compound  space group  case  experiment  method  atomic volume [A^3/atom]
Al3Rh2Li  P-3m1, trigonal  -  -  r²SCAN  13
CuSr2TeO6  I4/m, tetragonal  -  volume 12.49 Å³/atom (diffraction)  PBE  13
Cr2CuBiO6  P1, triclinic  -  -  r²SCAN  11
CdI2-type VBr2  -  -  -  r²SCAN  27
CaN6  P-1, triclinic  -  -  r²SCAN  18
NiO2  Pnnm  no spin  -  r2SCAN+U  9
Sm3BO3S3  P-1, triclinic  -  -  r²SCAN  17
PbRb2F6  Fm-3m, cubic  -  -  r2SCAN+rVV10  18
chalcopyrite-type CuPN2  -  -  -  r2SCAN+rVV10  10
Ca2TlSbTe4  Cmmm, orthorhombic  -  -  r²SCAN  33
Fe3Li4F12  C2, monoclinic  -  -  r2SCAN+U  10
CuSr2O2F2  I4/mmm, tetragonal  -  -  HSE06  14
Yb2O2Se  P-3m1, trigonal  -  volume 16.41 Å³/atom (diffraction)  r²SCAN  17
TaRbS3  P6_3mc, hexagonal  -  -  r2SCAN+rVV10  26
VNbCP  P-3m1, trigonal  -  -  r²SCAN  12
ZnB2S4  I-4, tetragonal  -  -  r²SCAN  16
Fe2Li3O5  P-1, triclinic  -  -  r2SCAN+U  9
Li  P6_3/mmc, hexagonal  -  Li (Im-3m): volume 21.05 Å³/atom (20 K, diffraction)  r²SCAN  22
CrVO(PO4)  C2/c  -  -  PBE  11
α-Pt2Si  -  -  volume 15.49 Å³/atom (diffraction)  PBE  16
OsCsF6  F-43m, cubic  -  -  r²SCAN  24
ZnCd2Pt4Mg  P4/mmm, tetragonal  -  -  r²SCAN  16
Ni5Mn4Sb4  P-43m, cubic  -  -  r²SCAN  16
CuGeTeO6  C2, monoclinic  -  -  r²SCAN  11
Ag2SrO4  Cmmm, orthorhombic  -  -  r²SCAN  16
KFeCl4  I41/a  -  KFeCl4 (P21): volume 29.37 Å³/atom (293 K, diffraction)  r2SCAN+rVV10  28
Mn2LiSb2  P-4m2, tetragonal  -  -  r²SCAN  26
Co9O8Cl2  P-4m2, tetragonal  -  -  r²SCAN  13
CuPtPdMg  P4/nmm, tetragonal  -  -  r²SCAN  14
Cr7O12  P-1, triclinic  -  -  r2SCAN+U  10
CoI6  P-42_1c, tetragonal  -  -  r2SCAN+U  51
GaRh3Mn3Si2  P-62m, hexagonal  -  -  PBE  14